Computed values

zinc-blende Sn0.5Ge0.5, 1.5 GPa
functional: GFN1-xTB (tight binding)
atomic volume: 27.7 Å³ per atom

CsBa2AsBr2 (space group P-6m2), +1.5% biaxial strain in the (0001) plane
functional: PBE
length of lattice vector a: 4.790 Å
length of lattice vector c: 13.02 Å
calculated density: 4.125 g cm⁻³
avg. NN distance r_NN: 3.465 Å
shortest As nearest-neighbour distance: 3.311 Å
maximum first-shell As–neighbour separation r_max: 3.311 Å

Nb3ZrN4 (space group C2/m)
functional: PET-MAD-S 1.6 (machine-learned potential)
atomic volume: 11.2 Å³ per atom

orthorhombic ZrWSi4 (space group F222)
functional: PBE
atomic volume: 15.1 Å³ per atom

MgGeO2 (space group P4mm)
functional: PBE0@PBE
calculated minimum direct energy gap: 3.689 eV

monoclinic lead metastannate (PbSnO3) (space group C2/m)
functional: PBE
atomic volume: 15.1 Å³ per atom
measured: PbSnO3 (Fd-3m): volume 15.39 Å³/atom (diffraction)

orthorhombic indium(I) iodide (InI) (space group Cmcm)
functional: r2SCAN
calculated energy band gap: 1.52 eV

cubic perovskite strontium stannate
functional: PBEsol
remark: without LO-TO splitting
highest Γ-point phonon frequency: 691 1/cm